At the r2SCAN level, Hf$_3$ZrO$_8$ in P2 shows an energy of formation of -3.76 eV/atom.
According to r2SCAN, BaAl$_4$ in I4/mmm has a shear modulus of 37 GPa and a Young's modulus of 91 GPa.
According to r2SCAN, Fe$_4$Co$_8$GaSi$_3$ in R$\bar{3}$m has an energy of formation of -0.39 eV/atom.
At the r2SCAN level, Y$_5$Al$_2$Te$_2$ (100) in Cmce shows a work function of 3.50 eV.
At the r2SCAN level, GaTaBr$_8$ in Cmcm shows a volume of 35.0 Å³/atom.
At the anisotropic Eliashberg theory in r2SCAN level, Ba$_3$Al$_2$Ge$_3$ in P$\bar{6}$2m (spin-orbit: if heavy) shows a superconducting temperature by anisotropic Eliashberg theory in r2SCAN, with any correction for spin-orbit coupling of 0.1 K.
According to r2SCAN, La$_2$CrO$_6$ in C2/c has a calculated least direct gap of 2.26 eV. As measured, La2CrO6 (C2/c) has a band gap of 2.39 eV (powder, diffuse reflectance absorption edge).
According to r2SCAN, Hf$_2$Zr$_2$O in C2/m has a volume of 18.7 Å³/atom.